Computed values

compound; symmetry; case; functional; remark; result; experiment
CsLi2Sb; Pmmn; -; HSE06; -; "lattice constant a 4.799 Å; lattice constant b 7.537 Å; lattice constant c 7.033 Å"; -
Mg3YCu8; P1; -; r²SCAN; -; "lattice constant a 4.976 Å; lattice constant b 4.983 Å; lattice constant c 8.704 Å"; -
LiAuS₂ (100); C2/m; thickness t = 10.1 Å; AM05; -; surface energy 0.24 J/m²; -
enargite-type Cu₃PSe₄; -; Ga-for-Cu substitution (Ga_Cu) (site 1 of 2), 1 of 12 replaced; rVV10; doubtful: it includes the strain energy of another functional's geometry; substitution energy 0.28 eV; -
V₈Ir (100); I4/mmm; thickness t = 13.3 Å; r²SCAN; -; density of states within about 0.2 eV of the Fermi level 1.091 states/eV per atom; -
WMoS₂Se₂; Pmc2₁; -; vdW-DF3-opt2; -; computed band gap 0.84 eV; WMoS2Se2 (alloy, P63/mmc): optical gap 1.74 eV (nanostructure, UV-Vis absorbance)
BaPdGeSi₂; I4mm; -; rev-vdW-DF2; -; "density of states within about 0.2 eV of the Fermi level 0.357 states/eV per atom; shear modulus (Hill average) 41.75 GPa; Young's modulus (Hill average) 105.4 GPa; elastic constant C11 127.5 GPa; elastic constant C12 51.94 GPa; elastic constant C13 47.85 GPa"; -
orthorhombic LaFeO₃; Pnma; -; optB88-vdW; -; "density of states within about 0.4 eV of the Fermi level 0.605 states/eV per atom; spin polarisation near the Fermi level -52.89 %; largest spin moment on one atom 3.234 μB"; ordered moment 4.65 μB (for Fe, 43 K, neutron powder diffraction)
TaWS₃Te; -; Bi-for-Te substitution (Bi_Te) in a sheet, 1 of 6 replaced; r²SCAN; -; "lattice constant a 3.262 Å; lattice constant b 5.825 Å; height between the outermost atoms 3.849 Å; mean distance from the doped site to its 3 nearest neighbours 3.007 Å; change in area per atom 0.050 %"; -
TiNbCN; I4₁md; Sb-for-Nb substitution (Sb_Nb), 1 of 8 replaced; r²SCAN; -; density of states within about 0.4 eV of the Fermi level 0.321 states/eV per atom; -
Nb3MoRu2; -; (010) film, about 13 Å thick ({110} on the underlying cubic axes), with Ir for the outermost Ru; HSE06; -; computed band gap 0.00 eV; -
Ta₃NbTi₂C₆; P3m1; neutral missing C atom (v_C) (site 2 of 6), vs. pure elements, 48 atoms/cell; HSE06; doubtful: it includes the strain energy of another functional's geometry; formation energy 0.59 eV; -
Sc₂Zn₂Sn (100); P4/mbm; thickness t = 10.2 Å; r²SCAN; -; surface energy 1.29 J/m²; -
CdMn₂Br₆; P-31m; -; LAK; -; largest spin moment on one atom 4.520 μB; -
TiIr₂Ga; I4/mmm; -; PET-MAD-S 1.6 (machine-learned potential); -; lowest optical phonon at the zone centre (negative if imaginary) 111.0 cm⁻¹; -
BaMn₂Ge₂ (100); I4/mmm; thickness t = 6.0 Å; HSEsol; -; computed band gap 0.00 eV; -
MoV₄SSe₉; R3m; neutral missing vanadium atom (Va_V) (site 4 of 4), 45 atoms per supercell; rVV10; -; "density of states within about 0.4 eV of the Fermi level 0.465 states/eV per atom; spin polarisation near the Fermi level -12.94 %; largest spin moment on one atom 0.933 μB"; -
Ni₆BSn₂ (111); Fm-3m; thickness t = 13.0 Å; r²SCAN+rVV10; -; density of states within about 0.2 eV of the Fermi level 0.655 states/eV per atom; -
FrNa₂AsS₄ (100); I-42m; thickness t = 14.4 Å; HSE06; -; computed smallest direct gap 3.173 eV; -
TiSiSb; -; (100) thin film, thickness ≈ 9 Å, indices referred to the ordered cell; HSE06; -; work function 4.32 eV; -
MgV4S8; F-43m; -; HSE06; -; computed band gap 1.50 eV; -
GaAl₄PAs₄ (100); Imm2; thickness t = 6.0 Å; HLE17; -; electron affinity 5.51 eV; -
SnSeS; Pc; -; TM; doubtful: it includes the strain energy of another functional's geometry; formation energy -0.39 eV per atom; -
Sr₄BiSbO; Cmcm; -; r²SCAN; -; formation energy -1.78 eV per atom; -